DFT results

1. InWO₄ [Cmmm, No. 65], (001) plane strained biaxially by +3%: PBEsol volume 12.5 Å³/atom
2. RhHf [P2₁/m, No. 11]: r2SCAN volume 17.5 Å³/atom; vs observed: RhHf (Pm-3m): volume = 16.80 Å³/atom (diffraction)
3. Al₂GaP₂As [P3m1, No. 156], (0001) plane strained biaxially by +0.75%: GFN1-xTB (tight binding) volume 22.1 Å³/atom
4. ordered LiNbSe₁.₅S₀.₅ [P3m1, No. 156]: MACE-MPA-0 (machine-learned potential) volume 17.8 Å³/atom
5. Bi₂STeF₂ [P3m1, No. 156]: LDA volume 23.2 Å³/atom
6. Ru₂ZrSc [P4/mmm, No. 123]: HSE06 volume 16.7 Å³/atom
7. ordered HgS₀.₂₅Te₀.₇₅ [P3m1, No. 156]: vdW-DF2 volume 38.2 Å³/atom
8. Zn₃AuMg₂ [R3̄m, No. 166]: LDA volume 15.7 Å³/atom
9. TaMg₂N₃ [C2/c, No. 15]: PET-MAD-S 1.6+D3(BJ) (machine-learned potential) volume 12.1 Å³/atom
10. Sn₃CdPb₂Te₆ [C2/m, No. 12]: PBEsol volume 31.2 Å³/atom
11. MoSeTe [P3̄m1, No. 164]: optB88-vdW volume 24.3 Å³/atom
12. HfSb₂ (hafnium diantimonide) [I4/mmm, No. 139]: MS1 volume 22.2 Å³/atom; vs observed: HfSb2 (Pnnm): volume = 24.00 Å³/atom (diffraction)